DFT results

| Crystal | Space group | Case | Theory | Remark | Result | expt. |
|---|---|---|---|---|---|---|
| Zr2NiRu | Pmc21 | - | MACE-MPA-0 (machine-learned potential) | - | lowest ω_opt(Γ) (< 0 if imaginary) 67.83 1/cm | - |
| CaAt2 | P-3m1 | +1% biaxial strain in the (0001) plane | HSE06+D3 | - | computed minimum direct energy gap 3.826 eV; harmonic average of the effective mass of holes over crystal directions 0.606 m0; strain energy 0.766 meV atom⁻¹; average in-plane stress (tensile positive) 0.292 GPa | - |
| MgLa2SiO6 | R-3 | -3.6% biaxial strain in the (0001) plane, other dimensions held | HSE06 hybrid DFT | - | computed band gap 5.2 eV | - |
| Al3NiPdPtZr3 | #189 | - | r2SCAN meta-GGA | - | D(E) averaged from about 0.4 eV below to about 0.4 eV above EF 0.426 states/eV per atom; total-energy difference E − E(ordered P-6) -2.344 meV atom⁻¹ | - |
| CoTa4W5 | #123 | - | PET-OMat-S (machine-learned potential) | - | G_VRH 70.02 GPa; polycrystalline Young's modulus (Hill) 191.5 GPa; c11 336.7 GPa; c12 209.8 GPa; c13 183.3 GPa; c33 341.9 GPa | - |
| Al2La3O9Ti | #164 | (11-20)-plane biaxial strain: +3% | MACE-MPA-0 (machine-learned potential) | - | strain energy 23.18 meV atom⁻¹; average in-plane stress (tensile positive) 10.30 GPa | - |
| alpha-Si3N4 | P31c | - | HSE06 hybrid DFT | - | computed minimum direct energy gap 6.234 eV | optical gap 5.6 eV (powder, diffuse reflectance edge) |
| BiCl6CsMn | #149 | - | DFT-LDA | doubtful | CBM effective mass 7.74 m0 | - |
| C20H14N2 | #2 | P = 2 GPa | rVV10 | doubtful: the cell isn't fully relaxed | volume per atom 8 Å^3/atom | C20H14N2 (P-1) at ambient pressure: volume 9.28 Å³/atom (296 K, diffraction) |
| N2V2WZr | #99 | - | DFT (PBEsol) | - | volume per atom 12 Å^3/atom | - |
| Fe2CoAlC | P4/mmm | - | PET-OMat-S (machine-learned potential) | - | G_VRH 129.7 GPa; polycrystalline Young's modulus (Hill) 322.4 GPa; c11 450.7 GPa; c12 99.29 GPa; c13 92.43 GPa; c33 414.6 GPa | - |
| Li2CdSn | F-43m | - | MS0 | - | formation energy per atom -0.4 eV/atom | - |